In3Te3I (Pnma): calculated and measured properties

Volume. Experiment gives 35.72 Å³/atom (diffraction). Calculations give 36.43 Å³/atom with r²SCAN+rVV10.